Computed values

PBEsol gives β-Ta (P42/mnm) (-3% uniaxial strain along [001], other dimensions held) a N(E) within ~0.4 eV of EF of 0.836 states/eV per atom, an E_strain of 18.19 meV/atom and a uniaxial stress (tension positive) of -10.45 GPa.
SCAN gives trigonal MoSi₂C₃ (P3m1, no. 156) (remark: doubtful: the average over energy may be far from the value at the Fermi level itself, and can even change the other way) a N(E) within ~0.4 eV of EF of 0.338 states/eV per atom.
PBE+D3(BJ) gives orthorhombic In₃Al₃N₄P₂ (Amm2, no. 38) (remark: doubtful: the average over energy may be far from the value at the Fermi level itself, and can even change the other way) a N(E) within ~0.4 eV of EF of 0.164 states/eV per atom.
revPBE+SOC predicts that trigonal ordered W₀.₅Mo₀.₅Al₅ (P312, no. 149) has a N(E) within ~0.4 eV of EF of 0.193 states/eV per atom.
PBE gives monoclinic Mo₂AlW₃N₆ (Cm, no. 8) a N(E) within ~0.4 eV of EF of 0.322 states/eV per atom.
LDA gives monoclinic ordered Sn₀.₄₃₇₅Ge₀.₁₈₇₅Si₀.₃₇₅ (Pm, no. 6) (+1.5% isotropic strain within the (010) plane) a N(E) within ~0.4 eV of EF of 0.166 states/eV per atom.
PBEsol gives orthorhombic Mo₂WNbGe₈ (Pmmm, no. 47) (+2% axial strain along [100] at fixed cross-section) a N(E) within ~0.4 eV of EF of 0.297 states/eV per atom, an E_strain of 5.161 meV/atom and a uniaxial stress (tension positive) of 5.629 GPa.
r2SCAN+D3(BJ) predicts that trigonal ordered Sn₀.₅Ge₀.₅ (P3m1, no. 156) has a N(E) within ~0.4 eV of EF of 0.115 states/eV per atom.
PBE predicts that trigonal HfAl₄C₄ (P-3m1, no. 164) (with the lattice vectors of Al₄TiC₄) has a N(E) within ~0.4 eV of EF of 0.112 states/eV per atom.
PBEsol+SOC predicts that orthorhombic NiRu₅Ge₃Si₃ (Imm2, no. 44) has a N(E) within ~0.4 eV of EF of 0.433 states/eV per atom.
PBE gives rhombohedral ordered Hf₀.₂₅Zr₀.₇₅Se₂ (R-3m, no. 166) a N(E) within ~0.4 eV of EF of 0.436 states/eV per atom.
PBEsol gives monoclinic Ni₄Pt₃IrSi₈ (Pm, no. 6) (+0.8% uniaxial deformation along [100]) a N(E) within ~0.4 eV of EF of 0.274 states/eV per atom, an E_strain of 0.668 meV/atom and a uniaxial stress (tension positive) of 1.921 GPa.
r2SCAN predicts that Hf5TiN6 (P4/mmm) (-2% uniaxial strain along [100]) has a N(E) within ~0.4 eV of EF of 0.319 states/eV per atom.
PBEsol gives monoclinic WTaTiN₃ (Pm, no. 6) (P = 3 GPa) a N(E) within ~0.4 eV of EF of 0.208 states/eV per atom.
PBE predicts that NaCl-type CuO has a N(E) within ~0.4 eV of EF of 0.765 states/eV per atom, an arithmetic mean of the Voigt and Reuss shear moduli of 34.95 GPa, a Young's modulus (Voigt–Reuss–Hill average) of 98.42 GPa, a VRH Poisson's ratio of 0.408, a longitudinal acoustic velocity (polycrystalline average) of 5.710 km/s and a vt (polycrystal) of 2.251 km/s. As measured, CuO (C2/c) has a shear modulus of 47 GPa (polycrystal, measured elastic data extrapolated to full density), a Young's modulus of 125 GPa (polycrystal, measured elastic data extrapolated to full density) and a Poisson's ratio of 0.31 (polycrystal, measured elastic data extrapolated to full density).
PBE gives trigonal TiWC₂ (P3m1, no. 156) a N(E) within ~0.4 eV of EF of 0.523 states/eV per atom.